Computed values

crystal; symmetry; system; method; result; measured
GeSi2N4; Cc; -; SevenNet-l3i5 (machine-learned potential); atomic volume 10.3 Å^3/atom; -
AlPb2TaO6; Amm2; -; r²SCAN+rVV10; E_form -2.48 eV/atom; -
In3Al4P3As4; R3m; -; PET-OMat-S (machine-learned potential); lowest ω_opt(Γ) (< 0 if imaginary) 31.78 1/cm; -
PbZrBr6; P312; -; r²SCAN+D3(BJ); hole eff. mass (directional harmonic avg.) 1.715 m₀; -
Ga2YBN4; Pm; -; PBEsol; electron effective mass m* 0.22 m₀; -
Mg7ZnSe6Te2; Amm2; -; LDA; atomic volume 26.8 Å^3/atom; -
CsCl-type CsI; Pm-3m; at 4 GPa; PBE0@PBE; calculated Eg 5.54 eV; CsI (Pm-3m) at ambient pressure: band gap = 6.2 eV
Ti; P6/mmm; +1% uniaxial strain along [11-20]; LDA; "electronic density of states near the Fermi level (within about 0.2 eV) 1.038 states/eV per atom; average vF 2.161 10⁵ m/s"; -
MgCd2ZnSe4; Amm2; -; PET-OMAD-S+D3(BJ) (machine-learned potential); bulk modulus B 56 GPa; -
SrTl; Pm-3m; -1.2% (001) biaxial strain; PBE; atomic volume 34.7 Å^3/atom; unstrained SrTl (Pm-3m): volume = 32.58 Å³/atom (diffraction)
SnAl2HfO6; P4/mmm; under 6 GPa pressure; PBE; "length of lattice vector a 3.676 Å; lattice parameter c 7.440 Å; ρ_calc 7.384 g cm⁻³; mean nearest-neighbour (NN) spacing 1.982 Å"; -
Li2Si; R-3m; -3% uniaxial strain parallel to [0001]; MACE-MPA-0 (machine-learned potential); atomic volume 16.7 Å^3/atom; -
HfSe2; -; ultrathin sheet; BLYP; E_vac − E_CBM 5.15 eV; -
HfW2N3; P-3m1; -; r2SCAN; atomic volume 10.6 Å^3/atom; -
Zr3Ge3N8; C2; +0.5% biaxial strain in the (100) plane; B3LYP; calculated Eg 3.14 eV; -
NiAgCuIn; Pmmm; lattice parameters set to PtAgCuIn values; vdW-DF-cx; "electronic density of states near the Fermi level (within about 0.2 eV) 0.536 states/eV per atom; average vF 5.541 10⁵ m/s; maximum local spin moment 0.000 μ_B"; -